Simulation summary

LaNbO4 in P2/c was studied in WC, where its V/N equals 13.6 Å^3/atom. Experimentally, LaNbO4 (C2/c) has a volume of 13.95 Å³/atom (diffraction).
NbTaY2O8 in P2 (+3% uniaxial strain parallel to [010]) was studied in DFT-PBE, where its V/N equals 12.8 Å^3/atom.
Within DFT-r2SCAN, Ga2La in P6/mmm (+0.5% equibiaxial strain in (0001)) is found to have a V/N of 24.1 Å^3/atom. As measured, unstrained Ga2La (P6/mmm) has a volume of 23.79 Å³/atom (diffraction).
In4HgMgS8 in F-43m (+4.5% equibiaxial strain in (110)) was studied in DFT-r2SCAN, where its V/N equals 24.2 Å^3/atom.
In4GaScN6 in Cm was studied in GFN1-xTB (tight binding), where its V/N equals 13.8 Å^3/atom.
TiSiO4 in I4_1md (pressurized to 4.5 GPa) was studied in rigid-ion Morse (force field), where its V/N equals 9.3 Å^3/atom.
Zn2SSe in P3m1 was studied in DFT-PBEsol, where its V/N equals 20.8 Å^3/atom.
Within PET-OMat-S (machine-learned potential), rock-salt AgCl is found to have a V/N of 22.0 Å^3/atom. Experiment gives AgCl (Fm-3m) a volume of 21.33 Å³/atom (diffraction).
simple cubic Ge was studied in DFT (LDA), where its V/N equals 18.5 Å^3/atom. When Ge (Fd-3m) is measured, the volume is 22.64 Å³/atom (298 K, diffraction).
Within DFT-PBEsol, PdCo in Pm-3m is found to have a V/N of 12.9 Å^3/atom.
Within PBE+D3(BJ), Sn2Se3Te in Pmn2_1 is found to have a V/N of 28.3 Å^3/atom.
Sn2Sb2SeTe4 in Cm was studied in DFT-PBEsol, where its V/N equals 31.4 Å^3/atom.
InGa5N6 in C2/m was studied in DFT-PBEsol, where its V/N equals 10.0 Å^3/atom.
Within DFT-PBE, WTa3Hf2C6 in Cm (+2% equibiaxial strain in (001)) is found to have a V/N of 11.8 Å^3/atom.
Within DFT-PBEsol, PdGe in P213 is found to have a V/N of 15.4 Å^3/atom. Experimentally, PdGe (Pnma) has a volume of 15.75 Å³/atom (diffraction).
CuPt-ordered In2AsSb was studied in PET-MAD-S 1.6 (machine-learned potential), where its V/N equals 31.6 Å^3/atom.